Simulation summary

| Formula | Space group | System | measured | Functional | Result |
|---|---|---|---|---|---|
| trigonal ordered Ga0.5Al0.5As0.5Sb0.5 | P3m1, #156 | +1.6% (0001) biaxial strain | - | r2SCAN | lowest zone-center optical phonon frequency (negative if imaginary) 56.62 1/cm |
| CdZnS2 | R3m | -2.4% uniaxial strain along [0001] | - | HSE06@PBE | calculated direct band gap 2.388 eV |
| rhombohedral SbAlNP | R3m, #160 | - | - | PBEsol | theoretical density 4.904 g/cm3; mean nearest-neighbour (NN) spacing 2.093 Å; a-axis lattice constant 3.088 Å; length of lattice vector c 23.83 Å; average distance from the Sb site to the atoms in its nearest-neighbour shell 2.198 Å |
| beta-K2SO4-type dibarium silicate | - | - | volume 15.84 Å³/atom (diffraction) | PBEsol | average volume per atom 16 Å3/atom |
| tetragonal CsPbBr2I | P4/mmm, #123 | uniaxial [110] strain of -0.8% | - | PBEsol | lowest zone-center optical phonon frequency (negative if imaginary) -30.73 1/cm |
| trigonal Co3PdMn2 | P3m1, #156 | +2.25% [0001]/[11-20] shear strain | - | r2SCAN | electronic density of states near the Fermi level (within about 0.2 eV) 0.886 states/eV per atom; near-EF spin polarization -23.91 %; highest spin moment of any atom 2.325 Bohr magnetons |
| trigonal Ge2Ga2Te5 | P-3m1, #164 | - | - | rVV10 | ΔEf -0.1 eV per atom |
| orthorhombic barium monosilicide (BaSi) | Cmcm, #63 | - | - | r2SCAN | electronic density of states near the Fermi level (within about 0.2 eV) 0.247 states/eV per atom |